According to DFT-r2SCAN, ordered Si2.5Sn1.5C in Cm (ε = +2% along [010], all other strain components zero) has a mean distance to the nearest neighbour of 2.154 Å.

At the GW (G0W0 from r2SCAN) level, silane in C2/c shows a calculated smallest direct gap of 9.887 eV.

At the DFT-r2SCAN level, minium (red lead) (ε = -3.6% along [110], all other strain components zero) shows a mean distance to the nearest neighbour of 2.186 Å, a shortest distance from Pb to its first shell of neighbours of 2.124 Å and a longest distance from Pb to its first shell of neighbours of 2.333 Å.

At the PET-MAD-S 1.6 (machine-learned potential) level, K2LiBi in Cmcm (remark: without LO-TO splitting) shows a top optical phonon of 422 cm⁻¹.

At the DFT-PBEsol level, L12 TiPt3 in Pm-3m (-3% strain applied along the [110] axis) shows a mean Fermi velocity of 2.544 10⁵ m/s, an energy relative to the unstrained cell of 16.39 meV/atom and a uniaxial stress, positive in tension of -12.41 GPa.

According to DFT-HSE06, TaC2 in P6/mmm has a density of states within about 0.2 eV of the Fermi level of 0.364 states/eV per atom and a mean Fermi velocity of 9.581 10⁵ m/s.

At the DFT (LDA) level, Li2SnTe3 in Imm2 shows an energy of formation of -0.53 eV per atom.

At the revTPSS level, HfTi3CrC5 in R3m (remark: doubtful: it includes the strain energy of another functional's geometry) shows an energy of formation of -0.77 eV per atom.

At the SevenNet-0 (machine-learned potential) level, RbClF6 in R-3m (remark: doubtful: it relaxed to a cell whose proportions differ from the given one's by over 8%) shows an elastic constant C44 of 0.77 GPa, a Poisson's ratio (Hill average) of 0.393, a longitudinal speed of sound in a polycrystal of 2.160 km/s, a transverse speed of sound in a polycrystal of 0.908 km/s and an elastic Debye temperature of 115.5 K.

At the DFT-PBEsol level, AgTaO3 in Pm-3m (on the lattice of KTaO3) shows a mean electron mass of 0.32 electron masses.

According to DFT-PBEsol, EuAuZn2Ge in I4mm has a spin polarisation near the Fermi level of 76.99 % and a largest spin moment on one atom of 6.722 μB.

At the DFT-PBEsol level, LiAgB2S4 in I-4 (applied [110]–[001] shear of +1.12%) shows an energy relative to the unstrained cell of 0.268 meV/atom and a shear stress of 0.532 GPa.

According to N12, SiCl2F3I in Cmce (at p = 2 GPa) has a mean electron mass of 1.58 electron masses.

According to DFT-PBEsol, Mn4GeC2As in P-6m2 has an energy of formation of -0.14 eV per atom.

According to MACE-MPA-0 (machine-learned potential), 27H-silicon carbide ((0001) in-plane biaxial strain of +1%) has a volume of 10.8 Å³ per atom. In the lab, unstrained SiC (R3m) shows a volume of 10.36 Å³/atom (diffraction).

According to PET-OMAD-S (machine-learned potential), Hg5SSeTe3 in R3m ((0001) in-plane biaxial strain of -0.8%) has a volume of 31.3 Å³ per atom.

At the DFT-HSE06 level, Pd3Mn7 in C2/m (lattice parameters set to Pd3Ni7 values) shows a net moment of 2.82 μB per atom.

At the DFT (LDA) level, C4H12Si in Pnma (at p = 8 GPa) shows a calculated smallest direct gap of 6.134 eV.

According to DFT-PBEsol, CoFeAs in F-43m has an energy of formation of -0.04 eV per atom.

At the optB86b-vdW level, NbVS2Se2 in P-3m1 (nonmagnetic calculation) (remark: doubtful: it includes the strain energy of another functional's geometry) shows an energy relative to the ferromagnetic start of 5.36 meV per V atom.

At the HSE06+D3 level, NaTaI6 in C2/m shows a calculated smallest direct gap of 1.889 eV.

At the DFT-r2SCAN level, AuIn2SnBi in P3m1 ((0001) in-plane biaxial strain of -1.5%) shows a lattice constant a of 4.475 Å, a lattice constant c of 7.816 Å, a density of 9.242 g/cm³, a mean distance to the nearest neighbour of 2.870 Å, a shortest distance from Sn to its first shell of neighbours of 2.954 Å and a longest distance from Sn to its first shell of neighbours of 3.281 Å.

According to r2SCAN0, beta-lutetium pyrosilicate (at p = 3 GPa) has a calculated smallest direct gap of 7.633 eV. In the lab, Lu2Si2O7 (C2/m) at ambient pressure shows an optical gap of 7.15 eV (10 K, exciton peak in synchrotron VUV luminescence excitation).

According to DFT-PBEsol, CsRbSb2O5 in P1 has an energy of formation of -1.59 eV per atom.

At the TPSS level, NiReS4 in Cmmm (remark: doubtful: it includes the strain energy of another functional's geometry) shows an energy of formation of -0.06 eV per atom.

According to PET-MAD-S 1.6 (machine-learned potential), CsLiZrF6 in P312 ((0001) in-plane biaxial strain of +1.5%) has a volume of 18.8 Å³ per atom.

At the rVV10 level, C26H8F4N4S2 in P21/c (at p = 0.5 GPa) shows a volume of 11.1 Å³ per atom. As measured, C26H8F4N4S2 (P21/c) at ambient pressure has a volume of 12.05 Å³/atom (298 K, diffraction).

At the rev-vdW-DF2 level, sulfur in C2/c (at p = 6 GPa) shows a calculated band gap of 0.58 eV. Experiment gives S (orthorhombic, Fddd) at ambient pressure a band gap of 2.6 eV.

At the DFT-r2SCAN level, BaAuZn in Cmcm shows an energy of formation of -0.59 eV per atom.

At the DFT-HSE06 level, Ta2MoO8 in Cmm2 (remark: doubtful) shows a mean electron mass of 2.22 electron masses.

At the DFT-r2SCAN level, Fe7Co2 in P-3m1 ((0001) in-plane biaxial strain of +0.5%) shows a net moment of 2.43 μB per atom.

According to DFT-r2SCAN, tetragonal bilayer strontium ruthenate has a lattice constant a of 3.945 Å, a lattice constant c of 20.34 Å, a density of 6.054 g/cm³, a mean distance to the nearest neighbour of 2.124 Å, a shortest distance from O to its first shell of neighbours of 1.972 Å and a longest distance from O to its first shell of neighbours of 1.997 Å. Experimentally, it has a = 3.887, c = 20.732 Å (295 K, powder X-ray diffraction).